{"compound": "HfGe2Si3N8", "space_group": "Pm, monoclinic", "method": "SCAN", "effective mass of electrons [m_e]": 0.39}
{"compound": "Rh5PtNi4", "space_group": "P3m1, trigonal", "method": "HSE12", "calculated Eg [eV]": 0.00}
{"compound": "CuVO3", "space_group": "Im-3, cubic", "system": "under biaxial strain of +1.6% in the (111) plane", "method": "GGA-PBEsol", "density of electronic states g(E) within roughly 0.4 eV on either side of the Fermi level [states/eV per atom]": 0.564, "E_strain [meV per atom]": 4.539, "mean in-plane stress (negative in compression) [GPa]": 5.165}
{"compound": "Mo3MnSe8", "space_group": "R-3m, rhombohedral", "system": "at the lattice parameters of Cr3MnSe8", "method": "HSE", "remark": "doubtful", "max. atomic spin moment ms [μB]": 3.882}
{"compound": "Te3As4", "space_group": "R-3m, rhombohedral", "system": "under biaxial strain of +2.4% in the (0001) plane", "method": "r²SCAN+D3(BJ)", "calculated Eg [eV]": 0.00}
{"compound": "Ti2TaMoGeSi", "space_group": "Pm, monoclinic", "method": "r²SCAN", "mean atomic volume [A^3/atom]": 15.5}
{"compound": "Co3InSn2", "space_group": "P4mm", "method": "SCAN+rVV10", "magnetic moment [μB per atom]": 0.78}
{"compound": "BiO2 (bismuth dioxide)", "space_group": "C2/c, monoclinic", "method": "evGW0@r²SCAN", "calculated Eg [eV]": 2.56, "observed": "band gap 2.0 eV (powder)"}